Computed values

| Formula | Symmetry | Case | measured | Functional | Remark | Result |
|---|---|---|---|---|---|---|
| trigonal S3Sn2Te | P3m1 | neutral vacancy on the sulfur sublattice (VS) (site 5 of 6), 48 atoms per supercell | - | DFT (r2SCAN) | - | density of states within about 0.4 eV of the Fermi energy 0.202 states/eV per atom |
| tetragonal Ag3Pt (1 0 0) | I4/mmm | 8.1 Å thick layer | - | hybrid DFT (HSE06) | - | density of states within about 0.2 eV of the Fermi energy 0.236 states/eV per atom |
| tetragonal lead diselenide (PbSe2) | I4/mcm | - | - | mBJ | - | theoretical max. energy gap near EF 0.352 eV; theoretical E_gap (HOMO-LUMO) 0.352 eV |
| monoclinic hafnium pentatelluride (HfTe5) | Cm | freestanding sheet, 2-layer stack | bulk HfTe5 (Cmcm): band gap = 0.03 eV (single crystal, Arrhenius fit of resistivity) | HSE06+D3 | - | theoretical Eg (direct) 0.877 eV |
| rhombohedral Mg5Y (10-10) | R32 | 9.6 Å thick layer | - | DFT (r2SCAN) | doubtful: it includes the strain energy of another functional's geometry | E_surf 0.86 J m-2 |
| SrAgCrSe3 | P21/m | neutral Cr vacancy, 24-atom cell, from the pure elements | - | DFT (r2SCAN) | - | ΔEf 3.12 eV |
| monoclinic Al2AsInN2 | Cm | sulfur dopant on a nitrogen site (SN) (site 1 of 4), 1 out of 12 | - | DFT (r2SCAN) | - | a-axis length 13.19 Å; unit-cell edge length b 3.579 Å; unit-cell parameter c 8.593 Å; ⟨dNN⟩ (dopant site, 3-fold coordination) 2.405 Å; change in average atomic volume 4.293 % |
| In5AlN5As | P1 | Cd substituting for In (site 3 of 5), 1 in 10 | - | DFT (r2SCAN) | - | density of states within about 0.4 eV of the Fermi energy 0.058 states/eV per atom |
| tetragonal AuFeZn (0 0 1) | P4/nmm | 9.5 Å thick layer | - | DFT (r2SCAN) | - | magnetization M 0.91 μ_B/atom |
| tetragonal AgPdSc | I4mm | - | - | PET-OMat-S (machine-learned potential) | - | volume 18.1 Å³/atom |
| Y3CuAg2Al3 | P-62m | - | - | DFT (r2SCAN) | - | density of states within about 0.4 eV of the Fermi energy 0.498 states/eV per atom; formation energy referenced to the P-62m phases of YAgAl and YCuAl -18.66 meV/atom |
| MgLaPd | P-62m | (10-10) surface, 13.2 Å film | - | DFT (r2SCAN) | - | E_surf 1.03 J m-2 |
| monoclinic PdSeTe (0 1 0) | P2_1/m | 5.9 Å thick layer | - | hybrid DFT (HSE06) | doubtful: it includes the strain energy of another functional's geometry | E_surf 0.63 J m-2 |
| Y2Au2Si3 | P21/m | neutral Si vacancy (6-fold site), 28-atom cell, from the pure elements | - | vdW-DF2 | doubtful: it includes the strain energy of another functional's geometry | ΔEf -0.71 eV |
| LaIrRhSnP | P4/nmm | - | - | r²SCAN+SOC | - | density of states within about 0.2 eV of the Fermi energy 0.357 states/eV per atom |
| TaNb7 | I4/mmm | - | - | hybrid DFT (HSE06) | - | density of states within about 0.2 eV of the Fermi energy 1.212 states/eV per atom |
| tetragonal FeNi2 | I4/mmm | - | - | DFT (PBEsol) | without LO-TO splitting | highest optical phonon frequency at Γ 297 cm-1 |
| tetragonal Ga4Ir3PtSr2 | P-4m2 | - | - | hybrid DFT (HSE06) | - | density of states within about 0.4 eV of the Fermi energy 0.295 states/eV per atom |
| tetragonal AuBaMg2Si (1 0 0) | I4mm | 9.1 Å thick layer | - | DFT (r2SCAN) | - | density of states within about 0.2 eV of the Fermi energy 0.459 states/eV per atom |
| tetragonal Co2Rh | P4/nmm | - | - | hybrid DFT (HSE06) | - | magnetization M 1.61 μ_B/atom |
| L12 titanium trialuminide | Pm-3m | - | - | PBEsol+DMFT | - | largest lasting magnetic moment of any d shell in the paramagnetic regime 0.162 Bohr magnetons; largest instantaneous d-shell magnetic moment 1.655 Bohr magnetons |
| tetragonal IrTa (1 0 1) | I4_1/amd | 10.6 Å thick layer | - | mBEEF | - | density of states within about 0.2 eV of the Fermi energy 0.774 states/eV per atom |
| hexagonal Mo3Se8Ta | P-6m2 | - | - | rev-vdW-DF2 | - | ΔHf -0.70 eV/atom |
| Sr2PdNiAs4 | Amm2 | (110) surface, 7.8 Å film | - | vdW-DF3-opt2 | - | theoretical bandgap 0.00 eV |